DFT results

At the r2SCAN+U+rVV10 level, CoB4O6F2 (P-3) shows a D_calc of 3.36 g/cm3.
According to r²SCAN, GeRu₂O₆ (P-42₁m, no. 113) has a largest site-resolved magnetic moment of 0.91 Bohr magnetons and a saturation magnetisation μ_0M_s of 0.00 T.
At the PBEsol level, Sc5Nb3Fe6Be9Al (R3m) shows a ΔEf of -0.18 eV/atom.
According to r2SCAN+rVV10, a (10-14)-oriented surface of ZrScS₂ (R-3m, no. 166) has a surface energy γ of 0.64 J m-2.
According to r²SCAN, AuPO3 (Pnna) has a ΔEf of -1.51 eV/atom.
At the r²SCAN level, a (211)-oriented surface of Co₈B (Fm-3m, no. 225) shows a surface energy γ of 2.36 J m-2.
According to r2SCAN+U, PtCoBaO₄ (Pmmn, no. 59) has an atomic volume of 14.5 Å³/atom.
At the r2SCAN+rVV10 level, BiYO (P4/nmm, no. 129) shows an atomic volume of 21.3 Å³/atom.
According to HSE06+D3, ReFeF₇ (C2/c, no. 15) has a magnetization M of 0.00 μB per atom.
In experiments on Mg2Si (Fm-3m), the formation enthalpy is -67 kJ/mol. According to r2SCAN+rVV10, cubic Mg₂Si has a ΔEf of -0.20 eV/atom.
According to r2SCAN+U, Re₃FeMn₃F₂₁ (Cc, no. 9) has a D_calc of 5.10 g/cm3 and a ΔE vs. competing phases of 23 meV per atom.
According to r²SCAN, ReN₂ (Pa-3, no. 205) has a ΔEf of 0.59 eV/atom.